Simulation summary

According to r2SCAN, MgHg3S2Te2 in R3m (remark: without LO-TO splitting) has an ω$_{max}$(Γ) of 276 cm-1. According to PBEsol, intermetallic BaCdPb in P6$_3$/mmc, hexagonal (remark: without LO-TO splitting) has an ω$_{max}$(Γ) of 128 cm-1. At the PBEsol level, LaYCu$_2$S$_4$ (lanthanum yttrium copper sulfide) in P$\bar{3}$m1, trigonal (under biaxial strain of -0.75% in the (11$\bar{2}$0) plane) (remark: without LO-TO splitting) shows an ω$_{max}$(Γ) of 450 cm-1. At the MACE-MPA-0+D3(BJ) (machine-learned potential) level, SrZnAsH in P3m1 (remark: without LO-TO splitting) shows an ω$_{max}$(Γ) of 1198 cm-1. At the PET-OMat-S+D3(BJ) (machine-learned potential) level, Zn$_3$Cd$_2$In$_2$S$_8$ (zinc cadmium indium sulfide) in F222, orthorhombic (under biaxial strain of -1.2% in the (001) plane) (remark: without LO-TO splitting) shows an ω$_{max}$(Γ) of 333 cm-1. According to r2SCAN, LaSc2LuO6 in P3m1 (remark: without LO-TO splitting) has an ω$_{max}$(Γ) of 654 cm-1. At the PBEsol level, diarsenic pentaselenide in Fdd2, orthorhombic (remark: without LO-TO splitting) shows an ω$_{max}$(Γ) of 288 cm-1. According to r2SCAN, Ag2HgGeSSe3 in Cm (+1% biaxial strain in the (001) plane) (remark: without LO-TO splitting) has an ω$_{max}$(Γ) of 353 cm-1. At the PBEsol level, KCu$_4$P$_3$ (potassium copper phosphide) in R$\bar{3}$m, rhombohedral (remark: without LO-TO splitting) shows an ω$_{max}$(Γ) of 342 cm-1. According to r2SCAN, Tl3SO4F in P-43m (remark: without LO-TO splitting) has an ω$_{max}$(Γ) of 1014 cm-1. According to r2SCAN, AuSn2 in R-3m (+2.25% shear strain between [11-20] and [0001]) (remark: without LO-TO splitting) has an ω$_{max}$(Γ) of 108 cm-1. According to r2SCAN, Ag$_3$TiF$_7$ (silver titanium fluoride) in R3m, rhombohedral (uniaxially strained by +2% along [11$\bar{2}$0], zero transverse strain) (remark: without LO-TO splitting) has an ω$_{max}$(Γ) of 543 cm-1. At the PBEsol level, BAl$_2$As$_2$Sb in Pm, monoclinic (remark: without LO-TO splitting) shows an ω$_{max}$(Γ) of 591 cm-1. At the PBEsol level, TaSi7C2Ge6 in Imm2 (remark: without LO-TO splitting) shows an ω$_{max}$(Γ) of 629 cm-1. At the r2SCAN level, Cs$_2$Mg$_2$Si$_2$O$_7$ in P$\bar{3}$1m, trigonal (remark: without LO-TO splitting) shows an ω$_{max}$(Γ) of 862 cm-1. At the r2SCAN level, rock-salt ZrN in Fm-3m (-0.8% biaxial strain in the (111) plane) (remark: without LO-TO splitting) shows an ω$_{max}$(Γ) of 497 cm-1. According to r2SCAN, SrAg2SeTe in P3m1 (remark: without LO-TO splitting) has an ω$_{max}$(Γ) of 149 cm-1. At the PBEsol level, cubic potassium metatantalate (uniaxially strained by -1.2% along [001]) (remark: without LO-TO splitting) shows an ω$_{max}$(Γ) of 566 cm-1. Experimentally, unstrained KTaO3 (Pm-3m) has a highest zone-centre phonon of 543 cm⁻¹ (powder, 300 K, infrared reflectivity). At the MACE-MPA-0 (machine-learned potential) level, LaRuBiO$_6$ (lanthanum ruthenium bismuth oxide) in P312, trigonal (remark: without LO-TO splitting) shows an ω$_{max}$(Γ) of 608 cm-1. According to HSE06+D3(BJ), PS2 in C2/m (remark: without LO-TO splitting) has an ω$_{max}$(Γ) of 549 cm-1. According to HSE06, BaTiPb$_2$O$_6$ (barium titanium lead oxide) in P4mm, tetragonal (remark: without LO-TO splitting) has an ω$_{max}$(Γ) of 832 cm-1. According to LDA, intermetallic Ti$_2$RuCu in Fm$\bar{3}$m, cubic (remark: without LO-TO splitting) has an ω$_{max}$(Γ) of 259 cm-1. At the r²SCAN+D3(BJ)-ATM level, LiNbO3-type zinc metatitanate (uniaxially strained by -1.5% along [0001]) (remark: without LO-TO splitting) shows an ω$_{max}$(Γ) of 791 cm-1. According to PBEsol, CsRbSn$_2$O$_3$ (cesium rubidium tin oxide) in R$\bar{3}$m, rhombohedral (remark: without LO-TO splitting) has an ω$_{max}$(Γ) of 673 cm-1. According to r2SCAN, Au$_2$ZnGeTe$_4$ in I$\bar{4}$, tetragonal (remark: without LO-TO splitting) has an ω$_{max}$(Γ) of 208 cm-1. According to PBEsol, intermetallic CuIn$_2$ in R$\bar{3}$m, rhombohedral (remark: without LO-TO splitting) has an ω$_{max}$(Γ) of 168 cm-1. At the MACE-MPA-0 (machine-learned potential) level, K2HOCl in P21/m (remark: without LO-TO splitting) shows an ω$_{max}$(Γ) of 3645 cm-1. According to HSE06, LaAlSeS in Pm, monoclinic (remark: without LO-TO splitting) has an ω$_{max}$(Γ) of 331 cm-1. At the PBEsol level, BeZn$_2$CdSe$_4$ (beryllium zinc cadmium selenide) in P$\bar{4}$2m, tetragonal (remark: without LO-TO splitting) shows an ω$_{max}$(Γ) of 449 cm-1. According to r2SCAN, CoWF$_6$ (cobalt tungsten fluoride) in R$\bar{3}$, rhombohedral (remark: without LO-TO splitting) has an ω$_{max}$(Γ) of 606 cm-1. According to r2SCAN, intermetallic TaNbW$_{10}$ in P$\bar{1}$, triclinic (remark: without LO-TO splitting) has an ω$_{max}$(Γ) of 256 cm-1. According to PBEsol, Be$_2$ScWS$_3$O$_3$ in P1, triclinic (remark: without LO-TO splitting) has an ω$_{max}$(Γ) of 795 cm-1.